First-principles data

Crystal	Space group	System	experiment	Functional	Result
orthorhombic NaY₂CuS₄ (sodium yttrium copper sulfide)	Cmcm	As_{S} center (next to 2 Cu), 6.25% As	-	PBEsol	a 3.836 Å; b-axis lattice constant 13.00 Å; lattice constant c 13.52 Å; mean dopant-site bond length (CN = 2) 2.399 Å; relative change in volume per atom 0.888 %
rhombohedral CrBr₃	-	-	a = 6.302 Å (rhombohedral BiI3-type)	r2SCAN+rVV10	a 6.327 Å; lattice constant c 18.32 Å
cubic CdZnAl₄O₈ (cadmium zinc aluminum oxide)	F4̄3m	-	-	PBE	a 8.337 Å
orthorhombic Nb₃TaAsP₃	Pmm2	-	-	r2SCAN	a 3.357 Å; b-axis lattice constant 3.369 Å; lattice constant c 11.54 Å